DFT results

Calculations on F1 O5 Pb1 Se1 V1 [Pbca, #61] with HSE06+D3 yield a lattice constant a of 8.059 Å, a lattice constant b of 12.917 Å and a lattice constant c of 9.779 Å. Experimentally, it has a = 8.147, b = 13.026, c = 9.812 Å (293 K, diffraction, on the paper's own axes).

With vdW-DF-cx, we obtain for LiGaS2 [Pna21] a formation energy of -1.05 eV per atom.

With AM05, we obtain for rock-salt CoO [Fm-3m] (remark: in its own antiferromagnetic order) a magnetic moment of 0.00 μB per atom.

Calculations on rock-salt YbTe with HSE06, corrected for spin-orbit coupling yield a calculated least direct gap of 1.16 eV.

Calculations on Zr2Ga [I4/mcm] with PBE0 yield a formation energy of -0.53 eV per atom. In the lab, it shows a formation enthalpy of -160 kJ/mol (give or take 0.022, by direct synthesis calorimetry).

Calculations on hexagonal Laves phase ScFe<sub>2</sub> [P6<sub>3</sub>/mmc, #194] with r²SCANh yield a magnetic moment of 1.28 μB per atom. In experiments on ScFe2 (P63/mmc), the net moment is 0.967 μB/atom (at 4.2 K, by magnetometry).

Calculations on cubic BaTiO<sub>3</sub> with LAK yield a bulk modulus of 176 GPa. When it is measured, the bulk modulus is 200 GPa (cubic perovskite).

With MS2, we obtain for Ca1 O6 V2 [C2/m, #12] a volume of 14.6 Å³ per atom.

Calculations on alpha-ZrCr<sub>2</sub> with revPBE+D3 yield an isotropic shear modulus of 59.8 GPa, an isotropic Young's modulus of 163 GPa, an isotropic Poisson's ratio of 0.360, an elastic constant C11 of 267 GPa, an elastic constant C12 of 157 GPa and an elastic constant C13 of 157 GPa.

With r²SCAN+rVV10 with independent particles and G0W0's gap, we obtain for wurtzite CdSe (using the r2SCAN-rVV10 relaxed structure) (remark: at long wavelengths) a refractive index of 2.42 and a birefringence of 0.00925. Measurements on it find a refractive index of 2.56 (low-intensity index) and a size of the birefringence of 0.019 (single crystal, positive (ne > no)).

With optB88-vdW, we obtain for CdP4 [P21/c] a formation energy of -0.09 eV per atom.

Calculations on spinel CoCr2O4 [Fd-3m] with r²SCAN0 yield a calculated least direct gap of 5.33 eV. In experiments on it, the band gap is 2.5 eV (single crystal, 10 K, optical conductivity onset from reflectivity).

With r²SCAN+D4, we obtain for calcite CaCO<sub>3</sub> a bulk modulus of 85 GPa. In the lab, it shows a bulk modulus of 69 GPa (calcite, 298 K).

Calculations on CuHg(SeO3)2 [P21/c] with HSE06 yield a lattice constant a of 7.545 Å, a lattice constant b of 10.840 Å, a lattice constant c of 7.625 Å and a cell angle β of 95.74 degrees.

With HSE06, we obtain for Ge1 Ru2 Ti1 [Fm-3m, #225] a volume of 13.6 Å³ per atom.

Calculations on w-AlN (structure from r2SCAN relaxation) with r²SCANh yield a calculated band gap of 5.62 eV. In experiments on it, the band gap is 6.19 eV (7 K).

With HSEsol, we obtain for RbTi2(PO4)3 [R-3c] a bulk modulus of 137 GPa. When RbTi2(PO4)3 (R-3c) is measured, the bulk modulus is 104 GPa (R-3c, single crystal, high-pressure single-crystal XRD).

Calculations on B3 AlAs with r²SCANh yield a lattice constant a of 5.670 Å. As measured, it has a = 5.62 Å (zincblende, 298 K).

With HSE06+D3, we obtain for yttrium gallium garnet (Y<sub>3</sub>Ga<sub>5</sub>O<sub>12</sub>) a lattice constant a of 12.188 Å. Experiment gives it a = 12.3 Å (garnet).

With PBE0, we obtain for 1T-PdTe<sub>2</sub> a volume of 24.7 Å³ per atom. In experiments on PdTe2 (P-3m1), the volume is 23.90 Å³/atom (113 K, diffraction).

With r²SCAN with independent particles and G0W0's gap, we obtain for zinc-blende CuCl [F-43m, #216] (structure from r2SCAN relaxation) an electronic permittivity of 4.16. In the lab, CuCl (F-43m) shows an electronic permittivity of 3.57 (zincblende).

Calculations on Ge2 Na2 S6 Zn1 [Cc, #9] with LAK yield a lattice constant a of 7.263 Å, a lattice constant b of 12.517 Å, a lattice constant c of 11.690 Å and a cell angle β of 100.95 degrees.

Calculations on Co4 Nb2 O9 [P-3c1, #165] with PBE0 yield a spin moment of Co of 2.62 μB. When it is measured, the ordered moment is 2.32 μB (trigonal, for Co, neutron diffraction).

With revPBE, we obtain for Mn<sub>5</sub>Si<sub>3</sub>O<sub>12</sub> garnet a volume of 10.9 Å³ per atom. In experiments on it, the volume is 10.40 Å³/atom (diffraction).

Calculations on half-Heusler DyNiSb with optB88-vdW yield a lattice constant a of 6.340 Å. As measured, it has a = 6.298 Å (MgAgAs type (half-Heusler)).

Calculations on rhombohedral GaF<sub>3</sub> with r²SCAN+rVV10 yield a cohesive energy of 4.37 eV per atom. In experiments on it, the cohesive energy is 4.35 eV per atom (heats of formation).

With HSEsol, we obtain for half-Heusler LiZnN a volume of 9.3 Å³ per atom. Experimentally, LiZnN (F-43m) has a volume of 9.67 Å³/atom (diffraction).

With rev-vdW-DF2, we obtain for Ce1 N1 [Fm-3m, #225] a volume of 15.9 Å³ per atom. Experimentally, it has a volume of 15.73 Å³/atom (diffraction).

With r²SCAN+D3, we obtain for Ag1 Hf1 [P4/nmm, #129] a formation energy of -0.12 eV per atom.

Calculations on H3 O4 P1 [P2<sub>1</sub>/c, #14] with r²SCAN0 yield a calculated band gap of 9.10 eV.

Calculations on O5 S2 Sm2 Ti2 [I4/mmm, #139] with r²SCAN+D3 yield a volume of 15.2 Å³ per atom. Experimentally, it has a volume of 15.22 Å³/atom (diffraction).

Calculations on rhombohedral Bi<sub>2</sub>Se<sub>3</sub> with optB88-vdW yield a longitudinal speed of sound of 2.87 km/s, a transverse speed of sound of 1.66 km/s and a Debye temperature of 172 K. When it is measured, the Debye temperature is 180 K.